half-Heusler ScNiSb was studied in WC, where its isotropic shear modulus μ (Hill approximation) equals 72.72 GPa, its Young's modulus E in the Hill approximation equals 180.2 GPa, its elastic stiffness coefficient c11 equals 217.2 GPa, its elastic stiffness coefficient c12 equals 64.13 GPa and its elastic stiffness coefficient c44 equals 70.28 GPa.

Cu₃Co (space group No. 25) was studied in PET-OMat-S (machine-learned potential), where its isotropic shear modulus μ (Hill approximation) equals 57.48 GPa, its Young's modulus E in the Hill approximation equals 153.4 GPa, its ν_VRH equals 0.335, its polycrystalline P-wave velocity equals 5.083 km/s, its transverse elastic wave velocity in the polycrystal equals 2.534 km/s and its Debye temperature from elastic wave velocities equals 374.2 K.

ordered In₀.₅Al₀.₅P₀.₅Sb₀.₅ (space group No. 160) (keeping the InGaPSb lattice) was studied in DFT (PBE), where its isotropic shear modulus μ (Hill approximation) equals 29.25 GPa, its Young's modulus E in the Hill approximation equals 74.19 GPa, its elastic stiffness coefficient c11 equals 98.30 GPa, its elastic stiffness coefficient c12 equals 33.75 GPa, its elastic stiffness coefficient c13 equals 27.36 GPa and its elastic stiffness coefficient c33 equals 106.4 GPa.

When AlSb (F-43m) is measured, the shear modulus is 31.9 GPa and the Young's modulus is 83 GPa (polycrystal, 298 K). wurtzite AlSb was studied in BLYP, where its isotropic shear modulus μ (Hill approximation) equals 28.67 GPa, its Young's modulus E in the Hill approximation equals 70.11 GPa, its elastic stiffness coefficient c11 equals 84.30 GPa, its elastic stiffness coefficient c12 equals 25.21 GPa and its elastic stiffness coefficient c13 equals 16.03 GPa.